Crystal, Symmetry, System, Functional, Result, measured
ε-Ag2V4O11, C2/m, -, r2SCAN+rVV10, volume 12 Å³/atom, volume = 12.13 Å³/atom (diffraction)
Bi1 Ge1 Te3, P-31m, -, r2SCAN's bands fitted to HSE06's (with spin-orbit coupling), "band gap of the bands used, in HSE06 with spin-orbit coupling 0.08 eV", -
sodalite-type tetracalcium trialuminate, -, -, DFT-r2SCAN, hydrostatic piezoelectric coefficient 0.0 pC/N; largest piezoelectric shear coefficient 8.6 pC/N; largest coupling of a shear thickness vibration 4.9 %, -
Cd2 Mg1 Te3, Imm2, -, DD-r2SCANH with spin-orbit coupling, excess of the least direct gap over the band gap by DD-r2SCANH 0.00 eV, -
ordered Ga0.75Al0.25N, Pm, -, r2SCAN's bands fitted to HSE06's (with spin-orbit coupling), "band gap of the bands used, in HSE06 with spin-orbit coupling 3.72 eV", -
cadmium thiogallate (CdGa2S4), -, -, DFT-r2SCAN, electronic permittivity by r2SCAN 5.36, "electronic permittivity = 6.2 (along c, 300 K)"
CuSbSe, Pmn21, -, DFT-r2SCAN, shear modulus 22 GPa; Young's modulus 60 GPa, -
Mg1 Na2 S4 Sn1, C2, -, r2SCAN+rVV10, bulk modulus 23 GPa, -
Ir3 P1 Y1, I4mm, -, "the bands' velocities (r2SCAN, with PBEsol's spin-orbit correction)", plasma energy in r2SCAN 3.29 eV, -
Pd13Ge2, P-1, -, r2SCAN+rVV10, shear modulus 36 GPa; Young's modulus 101 GPa, -
S1 Sb1 Sc2, Pnma, -, "Meep, on r2SCAN", wire-grid extinction ratio at 365 nm 23.7 dB; wire-grid transmittance at 365 nm 66 %, -
W2N (ditungsten nitride), P6_3/mmc, -, rev-vdW-DF2, formation energy -0.3 eV/atom, W2N (Fm-3m): formation enthalpy = -17 kcal/mol (298 K)
Ag2 Ge1 Hg1 S4, I-42m, -, r2SCAN+rVV10, formation energy -0.3 eV/atom, -
yttrium gallium garnet (Y3Ga5O12), -, temperature: 300, "Boltzmann equation in PET-MAD, on a structure that the potential relaxed and DFT didn't", "mean lattice thermal conductivity at 300 K by the Boltzmann equation in a learned potential 9.46 W/(m K); lattice thermal conductivity in its best direction at 300 K by the Boltzmann equation in a learned potential 9.46 W/(m K); lattice thermal conductivity in its worst direction at 300 K by the Boltzmann equation in a learned potential 9.46 W/(m K); ratio of the best direction's lattice thermal conductivity to the worst's at 300 K by the Boltzmann equation in a learned potential 1.00; mean lattice thermal conductivity with one isotope of each element at 300 K by the Boltzmann equation in a learned potential 9.48 W/(m K); mean width of the phonons, as a share of their frequency, at 300 K by the Boltzmann equation in a learned potential 1.70 %", "thermal conductivity = 9 W/(m K) (garnet, single crystal, 300 K)"
perovskite calcium manganite, Pnma, (100) facet, r2SCAN+U+rVV10, surface energy 1.6 J/m2, -
ZrRuCu, Cmcm, -, anisotropic Eliashberg theory in r2SCAN, superconducting temperature by anisotropic Eliashberg theory in r2SCAN 1.5 K, -
Ru4 U2 Y3, C2/m, (310) facet, DFT-r2SCAN, work function 3.3 eV, -
C1 Ga3 N3 Si1, Pm, -, DFT-r2SCAN, lattice thermal conductivity in its best direction at 300 K by the Boltzmann equation in r2SCAN 152.75 W/(m K); rise in the lattice thermal conductivity in r2SCAN at 300 K with one isotope of each element 7.2 %, -
TaW, Fd-3m, -, DFT-r2SCAN, volume 17 Å³/atom, -
Hf4CoPt, I422, -, DFT-r2SCAN, computed band gap 0.0 eV, -
B5 Er3 O12, Pmna, "temperature: 300, grain: 20, mass of: Er, mass: 45.0", "Boltzmann equation in r2SCAN, with Er's mass set to 45", "mean lattice thermal conductivity in grains of 20 nm at 300 K by the Boltzmann equation in r2SCAN, with one element's mass changed 3.64 W/(m K)", -
Ag1 Cu2 P1 Se4, I-42m, -, DFT-r2SCAN, volume 22 Å³/atom, -
Li1 Sb2 Te4, R-3m, -, r2SCAN+rVV10, "spin polarisation of the current, negative for the minority spin 0.00 %; root-mean-square Fermi velocity 5.31 10⁵ m/s; lowest plasma frequency of any direction 2.27 eV; resistivity times mean free path 29.7 10⁻¹⁶ Ω m²; resistivity times mean free path, along the best axis 24.9 10⁻¹⁶ Ω m²; resistivity times mean free path, along the worst axis 48.5 10⁻¹⁶ Ω m²", -
Fe1 Li2 S4 Si1, Pmn2_1, -, DFT-r2SCAN, largest atomic moment 3.30 μB; magnetisation 0.00 T; lead of parallel spins over the best other order -2 meV per magnetic atom, -